Na4MgTe2BrCl (I4mm) by HSE06@PBE -> calculated band gap 1.30 eV
RhCo (No. 187), (11-20)-oriented surface, 9.2-Å-thick slab by DFT (LDA) -> work function 4.90 eV
LuYO3 (P3m1), (11-20) surface, 7.2 Å film by HSE06@PBE -> ionization potential 5.82 eV
FeGeSi (No. 46) by SevenNet-0 (machine-learned potential) (remark: without LO-TO splitting) -> highest zone-center phonon 206 cm-1
InGaAsSb (R3m), (11-20) surface, 8.6 Å film by DFT-r2SCAN -> electron affinity 3.90 eV
Li2CdPd (No. 225), neutral Li vacancy (VLi), cell size N_atoms = 32 by DFT-r2SCAN -> mean outward shift of the defect site's first shell of neighbours -0.198 Å, largest shift of a host atom 0.447 Å
MgSnI6, 2D form by DFT-PBE -> electron affinity 5.37 eV
SiO2 (No. 182) by DFT-PBE -> volume 16.2 Å³/atom [lab value: SiO2 (P3221): volume 12.55 Å³/atom (diffraction)]